CuLa₂ (P-3m1, trigonal) was studied in GGA-PBEsol, where its transverse elastic wave velocity in the polycrystal equals 1.360 km s⁻¹ and its elastic-constant Debye temperature T_D equals 149.4 K.
Within GGA-PBEsol, Nb5VIn2 (I4/mmm) is found to have a volume per atom of 17.8 Å³/atom.
IrW₃ (Pm-3n, cubic) was studied in LDA, where its volume per atom equals 15.0 Å³/atom.
Sn₂Pb₃S₄Se (R3m, rhombohedral) (+1.6% (0001) biaxial strain) was studied in HSE06, where its calculated energy gap equals 0.22 eV.
Within r²SCAN, CaBiS2Br (C2/m) (+2% biaxial strain in the (010) plane) is found to have a longest Br–X distance (X = first-shell neighbor) of 2.866 Å and an ε_⊥ (normal to the (010) plane) of -0.843 %.
CdCaNaSb (F-43m, cubic) (in the NaCaCdBi lattice) was studied in HSE06, where its mean NN distance equals 3.345 Å and its ⟨d⟩ from the Sb site to its 8 NNs equals 3.345 Å.
Co₂VTiAs₂ (P-4m2, tetragonal) was studied in GGA-PBEsol (remark: without LO-TO splitting), where its ω_max(Γ) equals 304 cm⁻¹.
TeAsCl (P6₃mc, hexagonal) was studied in r2SCAN+D3(BJ), where its minimum optical phonon frequency ω_min at the Γ point (imaginary modes negative) equals 24.56 cm⁻¹.
LaK₂RbBr₆ (R3, rhombohedral) was studied in optB88-vdW, where its calculated minimum direct band gap equals 3.923 eV.
Within SG4, CaMg2CdO4 (Cmmm) is found to have a direction-averaged optical dielectric constant of 4.103 and a n_∞ (orientational average) of 2.026.
Within LDA, TaNi2Al (Fm-3m) (on the lattice of TaNi2Ga) is found to have a magnetic moment of 0.00 Bohr magnetons per atom.
Heusler SnPd₂Zr was studied in HSE06, where its average DOS within approximately ±0.2 eV of the Fermi level equals 0.331 states/eV per atom and its Fermi velocity averaged over the Fermi surface equals 5.969 10⁵ m/s.
Within GGA-PBEsol, Nb7Pt (P4/mmm) is found to have a G_H of 70.69 GPa, a Hill Young's modulus E_H of 189.9 GPa, a c11 of 306.7 GPa, a c12 of 146.3 GPa, a c13 of 149.2 GPa and a c33 of 316.7 GPa.
MgAs₂ (I4₁22, tetragonal) was studied in mBEEF, where its electron effective mass equals 0.19 m₀.
Within PET-OMat-S+D3(BJ) (machine-learned potential), BClBrI (P2₁/m, monoclinic) (P = 3 GPa) (remark: without LO-TO splitting) is found to have an ω_max(Γ) of 881 cm⁻¹.
Sc8In (I4/mmm) was studied in r²SCAN, where its volume per atom equals 24.3 Å³/atom.
ScSb₃Se₄Te₂ (Cm, monoclinic) was studied in rVV10 (remark: without LO-TO splitting), where its ω_max(Γ) equals 223 cm⁻¹.
Within r2SCAN+D3(BJ)-ATM, SnSi₂Ge₃N₈ (Pm, monoclinic) (remark: doubtful: it includes the strain energy of another functional's geometry) is found to have an E_form of -0.46 eV/atom.
Zr₂YN₃ (I4/mmm, tetragonal) (+1% biaxial (001) strain at constant perpendicular cell length) was studied in MS-B86bl, where its calculated energy gap equals 0.00 eV.
Within r2SCAN+rVV10, Ir₂Nb₃Ti₃ (R32, rhombohedral) (remark: doubtful: the average over energy may be far from the value at the Fermi level itself, and can even change the other way) is found to have an average DOS within approximately ±0.2 eV of the Fermi level of 0.699 states/eV per atom.
Within mBEEF, CuBa₂Se₃ (Immm, orthorhombic) is found to have a volume per atom of 30.8 Å³/atom.
Within LDA, LaMnSi (P4/nmm) is found to have an average DOS within approximately ±0.2 eV of the Fermi level of 0.752 states/eV per atom, a degree of spin polarisation around E_F of -43.15 % and a max. atomic spin moment m_s of 1.860 μB. In experiments on it, the ordered moment is 3.27 μB (powder, for Mn, 1.4 K, neutron diffraction).
Li2HgSiSe4 (I-42m) was studied in rev-vdW-DF2, where its E_form equals -0.70 eV/atom.
Within GGA-PBEsol, NaAsH2 (Cm) (remark: without LO-TO splitting) is found to have an ω_max(Γ) of 2032 cm⁻¹.